Cu2CdSiSe4 (I-42m) was studied in HSE06, where its calculated energy band gap equals 1.52 eV.
monoclinic Ag2ZnIn2S5 (C2, monoclinic) was studied in HSE06, where its calculated energy band gap equals 1.59 eV.
Within HSEsol, Rb16K7CuRh8Cl48 (Cm) is found to have a calculated energy band gap of 2.92 eV.
tetragonal Li2SrSnTe4 (I-42m, tetragonal) was studied in HSE06+D3, where its calculated energy band gap equals 1.09 eV.
monoclinic Rb2Nb3F9 (C2/m, monoclinic) was studied in DD-r²SCANH with spin-orbit coupling, where its calculated energy band gap equals 3.75 eV.
tetragonal Be16Ge15CAs32 (P-4, tetragonal) was studied in r²SCANh, where its calculated energy band gap equals 1.30 eV.
orthorhombic Ga2GeO4(OH)2 (Pna21, orthorhombic) was studied in r2SCAN, where its calculated energy band gap equals 3.65 eV.
tetragonal ordered Mg0.5Cd0.5SiP2 (I-4, tetragonal) was studied in HSE06, where its calculated energy band gap equals 2.09 eV.
Within DD-RSH-CAM with spin-orbit coupling, rock-salt SrO is found to have a calculated energy band gap of 6.36 eV. Experimentally, SrO (Fm-3m) has a band gap of 6.0 eV (NaCl type, approximate).
orthorhombic Ca3Au2Bi2 (Immm, orthorhombic) was studied in r2SCAN, where its calculated energy band gap equals 0.00 eV.
Within HSE06, trirutile NiTa2O6 is found to have a calculated energy band gap of 4.44 eV.
Within r2SCAN, hexagonal Th5Pb3Ge (P63/mcm, hexagonal) is found to have a calculated energy band gap of 0.00 eV.
Within r2SCAN, monoclinic Ta2NiSi2 (C2/m, monoclinic) is found to have a calculated energy band gap of 0.00 eV.
Within HSE06, clausthalite (PbSe) is found to have a calculated energy band gap of 0.78 eV. In experiments on it, the band gap is 0.27 eV (cubic, 300 K).
tetragonal Al2BiAs (I-42d, tetragonal) was studied in DD-RSH-CAM with spin-orbit coupling, where its calculated energy band gap equals 1.19 eV.
monoclinic Rb2InGe4As7 (Cm, monoclinic) was studied in HSE06, where its calculated energy band gap equals 0.08 eV.
trigonal BaSr2O3 (P-3m1, trigonal) was studied in evGW0, where its calculated energy band gap equals 5.09 eV.
Within evGW0, defect chalcopyrite HgIn2Te4 (I-4) is found to have a calculated energy band gap of 1.52 eV. Measurements on it find a band gap of 0.86 eV.
orthorhombic PbCuO2Cl (Cmcm, orthorhombic) was studied in r²SCAN+rVV10, where its calculated energy band gap equals 0.75 eV.
tetragonal Sr2MgWO6 (I4/m, tetragonal) was studied in an optimally tuned hybrid with spin-orbit coupling, where its calculated energy band gap equals 5.19 eV. When it is measured, the band gap is 3.6 eV (powder, diffuse reflectance).
Within r2SCAN, cubic Sc31ZrAg32 (Im-3m, cubic) is found to have a calculated energy band gap of 0.00 eV.
Within HSE06, cubic ZrGe7F32 (I-43m, cubic) is found to have a calculated energy band gap of 7.63 eV.
orthorhombic Tl2CaSe2 (Ibam, orthorhombic) was studied in HSE06, where its calculated energy band gap equals 1.65 eV.
Within r²SCANh, tetragonal Sr20Au7GaO32 (I-42m, tetragonal) is found to have a calculated energy band gap of 2.79 eV.